Simulation summary

Sc4Si3 (space group Pmc21)
functional: r2SCAN
cell volume per atom: 19.1 Å3/atom

silver titanium niobium sulfide (Ag$_2$TiNbS$_4$) (space group P6$_3$/mmc, #194)
functional: r2SCAN+rVV10
cell volume per atom: 17.3 Å3/atom

Ba5 Ge1 N2 (space group Pnma, #62)
functional: r2SCAN
cell volume per atom: 30.8 Å3/atom

gallium boride (Ga$_6$B) (space group P-1, #2)
functional: r2SCAN
cell volume per atom: 17.5 Å3/atom

ordered BiSb$_{1.5}$P$_{1.5}$ (space group R3m, #160)
functional: r2SCAN+rVV10
cell volume per atom: 26.3 Å3/atom

B2 O6 Os1 Rb1 (space group R-3, #148)
functional: r2SCAN
cell volume per atom: 13.3 Å3/atom

Mg4SiN4 (space group Cmcm)
functional: r2SCAN
cell volume per atom: 11.2 Å3/atom

TiTeF8 (space group I-4)
functional: r2SCAN+rVV10
cell volume per atom: 16.2 Å3/atom

ordered ZnSn$_{0.5}$Si$_{0.5}$N$_2$ (space group P4$_2$/nnm, #134)
functional: r2SCAN+rVV10
cell volume per atom: 12.0 Å3/atom

Zn (space group P6/mmm)
functional: r2SCAN+rVV10
cell volume per atom: 16.5 Å3/atom
experiment: Zn (P63/mmc): volume = 15.21 Å³/atom (diffraction)

F2 O4 Ru2 V1 (space group C2/m, #12)
functional: r2SCAN+U
cell volume per atom: 12.1 Å3/atom

gold indium gallium oxide (AuIn$_2$GaO$_5$) (space group P-3m1, #164)
functional: r2SCAN
cell volume per atom: 12.9 Å3/atom

Ba2 O6 Pt1 Si1 (space group Fddd, #70)
functional: r2SCAN
cell volume per atom: 15.0 Å3/atom

MnIr intermetallic (space group P6$_3$/mmc, #194)
functional: r2SCAN
cell volume per atom: 13.8 Å3/atom
experiment: MnIr (P4/mmm): volume = 13.53 Å³/atom (diffraction)

strontium germanide (SrGe$_2$) (space group R-3m, #166)
functional: r2SCAN
cell volume per atom: 26.6 Å3/atom
experiment: SrGe2 (P-3m1): volume = 25.11 Å³/atom (diffraction)

yttrium ruthenium oxide (Y$_2$RuO$_7$) (space group P-1, #2)
functional: r2SCAN+rVV10
cell volume per atom: 14.2 Å3/atom